With r²SCAN+D3(BJ), we obtain for rhombohedral tungsten disulfide (-0.75% (0001) biaxial strain) a lowest zone-center optical phonon frequency (negative if imaginary) of 302.0 cm^-1, an orientationally averaged electronic relative permittivity εr,∞ of 10.69, a n∞ (orientational average) of 3.269 and a Δn (ne − no) of -1.254. Measurements on WS2 (P63/mmc) find a size of the birefringence of 1.31 (roughly, optically negative, for light of 1,550 nm, by spectroscopic ellipsometry, on exfoliated multilayer flakes). Measurements on unstrained WS2 (3R, R3m) find an electronic permittivity of 19 (in the basal plane, 298 K, derived from reflectance at 0.83 um). Measurements on unstrained WS2 (layered, uniaxial, P63/mmc) find a refractive index of 2.44 (at 1550 nm, along c, spectroscopic ellipsometry). With CHGNet 0.3.0 (machine-learned potential), we obtain for calcite-type gallium borate a lowest zone-center optical phonon frequency (negative if imaginary) of 172.2 cm^-1. Calculations on a sheet of indium monosulfide (uniaxially strained by +4.5% along a shortest lattice vector) with PET-OMAD-S (machine-learned potential) yield a lowest zone-center optical phonon frequency (negative if imaginary) of 35.66 cm^-1. With PET-MAD-S 1.6 (machine-learned potential), we obtain for Sc₄IrCuZn₂ (space group R-3m, No. 166) a lowest zone-center optical phonon frequency (negative if imaginary) of 75.79 cm^-1. With MACE-MPA-0 (machine-learned potential), we obtain for ordered Sn₀.₅Ge₀.₅Te₂ (space group Cmmm, No. 65) (remark: doubtful: it relaxed to a cell whose proportions differ from the given one's by over 8%) a lowest zone-center optical phonon frequency (negative if imaginary) of -53.43 cm^-1. Calculations on lonsdaleite silicon (-0.75% (0001) biaxial strain) with MACE-MPA-0 (machine-learned potential) yield a lowest zone-center optical phonon frequency (negative if imaginary) of 134.8 cm^-1. Calculations on c-zirconia (P = 4 GPa) with r²SCAN yield a lowest zone-center optical phonon frequency (negative if imaginary) of 259.2 cm^-1. With rigid-ion Morse (force field), we obtain for cubic perovskite barium titanate (-0.8% (001) biaxial strain) a lowest zone-center optical phonon frequency (negative if imaginary) of 193.3 cm^-1. Calculations on BaSr₂Ru₃O₉ (space group Cmmm, No. 65) with SevenNet-l3i5 (machine-learned potential) yield a lowest zone-center optical phonon frequency (negative if imaginary) of -92.97 cm^-1. With GFN1-xTB (tight binding), we obtain for a sheet of lead selenide (+1% in-plane uniaxial strain perpendicular to the shortest lattice vector, other dimensions fixed) a lowest zone-center optical phonon frequency (negative if imaginary) of 39.56 cm^-1. With PET-OMat-S (machine-learned potential), we obtain for Sn₃P₄ (space group P6₃/m, No. 176) a lowest zone-center optical phonon frequency (negative if imaginary) of -112.8 cm^-1. With MACE-MPA-0 (machine-learned potential), we obtain for In₃PAs₂ (space group Imm2, No. 44) a lowest zone-center optical phonon frequency (negative if imaginary) of 59.19 cm^-1. With GFN1-xTB (tight binding), we obtain for GeSi₅ (space group I-4m2, No. 119) a lowest zone-center optical phonon frequency (negative if imaginary) of 95.87 cm^-1. With r²SCAN, we obtain for ordered Si₀.₅Ge₀.₅ (space group Ama2, No. 40) (+1.6% uniaxial strain parallel to [100]) a lowest zone-center optical phonon frequency (negative if imaginary) of 80.77 cm^-1. Calculations on TaNbC2 (space group P-6m2) with PBEsol yield a lowest zone-center optical phonon frequency (negative if imaginary) of 211.6 cm^-1. Calculations on ordered MgSe₀.₂₅Te₀.₇₅ (space group P3m1, No. 156) (under biaxial strain of +1.5% in the (0001) plane, other dimensions fixed) with PBE yield a lowest zone-center optical phonon frequency (negative if imaginary) of 32.87 cm^-1 and an orientationally averaged electronic relative permittivity εr,∞ of 5.354.